rock salt TiN, -1.2% [111] uniaxial strain by SevenNet-0 (machine-learned potential) => lowest zone-center optical phonon frequency (negative if imaginary) 485.7 cm⁻¹
HfSe2, atomically thin sheet, at the lattice parameters of HfS2 by HSEsol => calculated smallest valence-to-conduction band gap at the same k-point 2.095 eV
B1 SiC by DFT (PBE) => density of electronic states g(E) within roughly 0.2 eV on either side of the Fermi level 0.149 states/eV per atom, average v_F 5.076 10⁵ m/s
IrCo3Si8 (R-3m), at a pressure of 7.5 GPa by DFT (r2SCAN) => cell volume per atom 12.7 Å^3/atom
Sr2ZrHfO6 (I4/m), (110)-plane biaxial strain: +1.5% by DFT (PBEsol) => E_strain 6.829 meV per atom, average in-plane stress (tensile positive) 5.398 GPa
HfZrW2Mo2 (Imm2), (001)-plane biaxial strain: +2.25% by DFT (PBE) => density of electronic states g(E) within roughly 0.2 eV on either side of the Fermi level 0.500 states/eV per atom
TiPtS4 (P2/m), at a pressure of 3 GPa by PBE+rVV10L => cell volume per atom 17.9 Å^3/atom
BaTiO2S (Pm), -2.4% [010] uniaxial strain by DFT (r2SCAN) (remark: doubtful) => electron effective mass 1.24 mₑ
Ni9Pt2Pd (P4/mmm) by EAM (force field) => lowest zone-center optical phonon frequency (negative if imaginary) 76.99 cm⁻¹
CoAgCu (P3m1) by DFT (PBE) => cell volume per atom 13.8 Å^3/atom
Fe7Pd (Cmmm), +2% uniaxial strain along [100] by EAM (force field) => E_strain 1.660 meV per atom, uniaxial stress σ (positive in tension) 2.179 GPa
ErPt2Si2 (I4/mmm) by DFT (PBEsol) => enthalpy of formation -1.05 eV atom⁻¹
rutile MoO2 by r2SCAN+D3(BJ) => ρ 6.221 g/cm³, mean nearest-neighbour distance 1.995 Å, lattice constant a 4.627 Å, unit-cell parameter c 3.191 Å, shortest Mo–X distance (X any atom) 1.995 Å; vs observed: a = 4.847, c = 2.814 Å (diffraction); MoO2 (distorted rutile, P21/c): density 6.47 g/cm³
CSiO4 (P-6m2) by DFT (PBEsol) => cell volume per atom 13.4 Å^3/atom
Ba2SnTiO6 (P4/mmm), +0.5% biaxial strain in the (110) plane by DFT (PBE) => calculated smallest valence-to-conduction band gap at the same k-point 1.814 eV
Cu2HgGeS4 (I-42m), at the lattice parameters of Cu2FeGeS4 by DFT (PBEsol) => mean nearest-neighbour distance 2.232 Å, ⟨d⟩ from the Hg site to its 4 NNs 2.464 Å
SrPbO2 (P4/mmm) by MACE-MPA-0 (machine-learned potential) => cell volume per atom 18.0 Å^3/atom
Cu2O (Pn-3m) by DFT-LDA => calculated smallest valence-to-conduction band gap at the same k-point 0.686 eV; vs observed: band gap 2.17 eV (cuprite)
InGaAl2N4 (Pm) by DFT (PBEsol) => static relative permittivity 10.1
GeSb2Te4 (R-3m), -1% uniaxial strain along [1-100] by DFT (PBEsol) => E_strain 0.322 meV per atom, uniaxial stress σ (positive in tension) -0.378 GPa
LaB2 (P6/mmm), (11-20)-plane biaxial strain: +3% by DFT (PBEsol) => lattice constant a 3.345 Å, unit-cell parameter c 4.388 Å, ρ 6.470 g/cm³, mean nearest-neighbour distance 2.169 Å, shortest B nearest-neighbour distance 1.806 Å, first-shell B bond distance (max.) 2.096 Å
Ca3BiCl3 (Pm-3m) by AM05 => direction-averaged hole mass m_h (harmonic mean) 0.316 mₑ
SiSn (R3m), -3% biaxial (0001) strain at constant perpendicular cell length by SCAN => direction-averaged hole mass m_h (harmonic mean) 0.159 mₑ
CoNiB2 (Amm2), (001)-plane biaxial strain: -1.5% by DFT (PBEsol) (remark: doubtful) => average in-plane stress (tensile positive) -7.552 GPa